Simulation summary

Sr2RuPbO6 in I4/m; HSE06; computed band gap: 0.0 eV
B3N2P in P3m1; PET-OMat-S (machine-learned potential); lowest optical phonon frequency at Γ (imaginary shown as negative): 165.9 cm-1
BaSr2Cr2O7 in I4/mmm; PBE+U; ΔE_f: -2.7 eV/atom
2H-PbI2 in P-3m1, -1.5% biaxial strain in the (0001) plane; GW (G₀W₀@PBE); computed lowest direct band-gap energy E_dir: 3.099 eV; vs observed: unstrained PbI2 (P-3m1): band gap = 2.3 eV
EuPdRuAs2 in P4/nmm; PBE; mass density: 8.874 g/cm^3; average nearest-neighbor distance: 2.658 Å; lattice parameter a: 4.297 Å; lattice parameter c: 10.32 Å; average distance from the Ru site to its 4 nearest neighbors: 2.480 Å
KYS2 in R-3m; r²SCAN; ΔE_f: -2.2 eV/atom
In3Ga2As2Sb3 in Cm, -0.75% uniaxial strain parallel to [100]; PBEsol; volume: 29 Å3/atom
ordered MoSe1.75Te0.25 in Cm; PET-OMat-S+D3(BJ) (machine-learned potential); G_Hill: 32.75 GPa; Young's modulus (Voigt–Reuss–Hill average): 81.85 GPa; VRH Poisson's ratio: 0.250
CaZrRh2In10 in Pmmm; WC; computed band gap: 0.0 eV
Heusler MnRu2Si, +1.5% (001) biaxial strain; PET-OMat-S (machine-learned potential); energy difference ΔE with respect to the unstrained lattice: 6.538 meV/atom; mean in-plane stress (negative in compression): 5.344 GPa
B11 ZrAg, -1.5% (100) biaxial strain, out-of-plane dimension fixed; r²SCAN; average nearest-neighbor distance: 2.880 Å; shortest Zr–neighbor distance in the first coordination shell: 2.909 Å; longest Zr bond length in the first coordination shell: 3.481 Å
MoTiCN in Pm; r²SCAN; N(E) within ~0.4 eV of E_F: 0.282 states/eV per atom
TiTaSi2 in Pmm2, P = 2.5 GPa; PBE; N(E) within ~0.4 eV of E_F: 0.531 states/eV per atom
potassium zirconate in Pnma, applied [001]–[010] shear of +6.75%; r²SCAN; m_e*: 0.54 m_0
cesium cobalt trichloride in R-3m, in the CsMnCl3 lattice; PBEsol; net magnetic moment μ: 0.6 Bohr magnetons per atom
LiAsCr4O8 in Imm2; r²SCAN; largest single-site spin moment (m_max): 2.792 μB
Cu2GaScO4 in P-3m1; PBEsol; elastic tensor component C33: 440.7 GPa; elastic tensor component C44: 22.95 GPa; hole conductivity effective mass (directional harmonic mean): 1.300 m_0
ordered Sc0.5In0.5N in Fd-3m; SevenNet-l3i5+D3(BJ) (machine-learned potential); ΔE_f: -1.0 eV/atom
rhombohedral lithium niobate in R3c; PBE0@PBE; computed band gap: 6.1 eV; vs observed: band gap = 3.76 eV (powder, diffuse reflectance)
hafnium oxide in P4_2/nmc; PBE; ΔE (vs. C2/m phase): 9.25 meV/atom
ScGaGeSiO7 in P1, -1% biaxial strain in the (001) plane; r2SCAN+D3(BJ)-ATM; relative permittivity ε_r (electronic contribution, averaged over directions): 3.452; polarization-averaged long-wavelength refractive index: 1.858
NaHZnP2O7 in P-1, under uniaxial strain of +3% in the [100] direction, other dimensions fixed; SevenNet-l3i5 (machine-learned potential); energy difference ΔE with respect to the unstrained lattice: 2.520 meV/atom; uniaxial stress (tension positive): 2.058 GPa
γ′-Fe4C, NSP calculation; PBE; volume: 10 Å3/atom
ScNiBi in F-43m, in the ScNiSb lattice; mBJ; largest single-site spin moment (m_max): 0.000 μB